BLYP run on grossular (Al2Ca3O12Si3) finished: isotropic shear modulus = 94.7 GPa, Young's modulus (isotropic average) = 234 GPa, ν (polycrystalline) = 0.235, C11 = 277 GPa, C12 = 82.0 GPa, C13 = 82.0 GPa; vs observed: shear modulus = 108.9 GPa (cubic garnet, single crystal, Brillouin spectroscopy), Poisson's ratio = 0.237 (grossular garnet, 300 K, isotropic average from elastic moduli), C11 = 322 GPa (295 K, Brillouin scattering), C12 = 91.2 GPa (grossular, garnet, single crystal, 298 K, 99 mol% grossular)
HSE06+D3 run on chalcopyrite cadmium germanium phosphide (I-42d) finished: calculated E_gap = 1.95 eV; vs observed: band gap = 1.8 eV (chalcopyrite, 298 K)
r2SCAN+D4 run on Li2MoO6Te (P2_1/c) finished: calculated direct band gap = 3.44 eV
PBE+D3 run on FeGe3K2Se8 (P2_1) (remark: D3 may have made this false) finished: spin moment at the Fe site = 3.06 μ_B
r²SCAN run on rock-salt scandium mononitride (Fm-3m) finished: formation energy per atom = -2.18 eV/atom; vs observed: formation enthalpy = -284.5 kJ/mol, or -1.474 eV/atom (single crystal, 298 K)
PBE0 run on rock-salt silver monofluoride (Fm-3m) (remark: without LO-TO splitting) finished: highest optical phonon frequency at Γ = 161 1/cm; vs observed: zone-centre TO phonon = 176 cm⁻¹ (low temperature)
revPBE+D3 run on beta-silicon carbide (remark: without LO-TO splitting) finished: highest optical phonon frequency at Γ = 807 1/cm; vs observed: highest zone-centre phonon = 797.5 cm⁻¹ (3C (zinc blende), 292 K, FTIR reflectance)
BEEF-vdW run on spinel Sn3N4 (Fd-3m) finished: calculated E_gap = 0.15 eV; vs observed: band gap = 1.6 eV (γ, spinel, direct, approximate)